Computed values

When rock-salt TaC (Fm-3m, No. 225) (+1.6% biaxial strain in the (001) plane, other dimensions held) is calculated with DFT-PBEsol, the computed E_gap is 0.00 eV.

We ran DFT-PBE on NbTaVC2 (R3m) and found that its computed E_gap is 0.00 eV.

Measurements on KF (Fm-3m) at ambient pressure find a band gap of 10.9 eV. When B1 KF (at 6 GPa) is calculated with GW (G0W0 from PBE), the computed E_gap is 10.57 eV.

Measurements on AlP (F-43m) find a band gap of 2.42 eV (cubic). When cubic AlP is calculated with GW (G0W0 from LDA), the computed E_gap is 2.41 eV.

Measurements on RbBr (Fm-3m) find a band gap of 7.5 eV (at an uncertain temperature). We ran PW91 on rock-salt RbBr (Fm-3m) and found that its computed E_gap is 4.38 eV.

Measurements on KTaO3 (perovskite, Pm-3m) at ambient pressure find a band gap of 3.5 eV. When perovskite KTaO3 (at 2 GPa) is calculated with DFT-PBEsol, the computed E_gap is 2.10 eV.

Experimentally, GaN (F-43m) has a band gap of 3.3 eV (zincblende, 0 K). We ran RPBE+SOC on zinc-blende GaN (F-43m, No. 216) and found that its computed E_gap is 1.45 eV.

When AlBP2 (P3m1, No. 156) is calculated with DFT-PBEsol, the computed E_gap is 0.29 eV.

We ran vdW-DF-cx on Ge3Si (P-4m2, No. 115) (+3% biaxial strain in the (001) plane, other dimensions held) and found that its computed E_gap is 0.00 eV.

We ran DFT-PBEsol on HgZnSeTe (R3m, No. 160) and found that its computed E_gap is 0.00 eV.

Measurements on CaCl2 (Pnnm) find a band gap of 10.5 eV (single crystal, XPS and quantum yield). We ran PBE0@PBE on orthorhombic CaCl2 (Pnnm) and found that its computed E_gap is 8.02 eV.

When CrW (Pm-3m, No. 221) is calculated with DFT-PBE, the computed E_gap is 0.00 eV.

We ran vdW-DF-cx on GeSiC2 (P-4m2, No. 115) and found that its computed E_gap is 1.44 eV.

As measured, unstrained AlAs (F-43m) has a band gap of 2.2 eV (298 K). We ran DFT-HSE06 on zinc-blende AlAs (F-43m) (-0.75% biaxial strain in the (001) plane) and found that its computed E_gap is 2.15 eV.

When normal spinel MgAl2O4 (-3% biaxial strain in the (001) plane) is calculated with PBE0@PBE, the computed E_gap is 8.03 eV.

As measured, unstrained Mg2Si (antifluorite, Fm-3m) has a band gap of 0.77 eV (0 K, indirect). We ran WC on cubic Mg2Si (-2.25% biaxial strain in the (001) plane) and found that its computed E_gap is 0.00 eV.

When unstrained CaO (Fm-3m) is measured, the band gap is 6.9 eV (direct, from optical data). When CaO (+0.8% uniaxial strain along [111]) is calculated with GW (G0W0 from PBE), the computed E_gap is 5.93 eV.

We ran DFT-HSE06 on B2NAs (P-4m2) (+3% uniaxial strain along [110]) and found that its computed E_gap is 0.63 eV.

Experimentally, AlSb (F-43m) has a band gap of 1.6 eV (zincblende, 0 K). When AlSb is calculated with HSEsol, the computed E_gap is 1.76 eV.

We ran GW (G0W0 from PBE) on antifluorite K2Se (Fm-3m) (at 1 GPa) and found that its computed E_gap is 3.93 eV.

We ran r2SCAN+rVV10 on hexagonal NiSe (P63/mmc, No. 194) and found that its computed E_gap is 0.00 eV.

We ran DFT (LDA) on CuAu-ordered GaAlN2 (P-4m2, No. 115) and found that its computed E_gap is 3.11 eV.

When α-Pt2Si (+1% biaxial strain in the (001) plane) is calculated with DFT-PBEsol, the computed E_gap is 0.00 eV.

When CuAl6 (R-3) is calculated with LDA+SOC, the computed E_gap is 0.00 eV.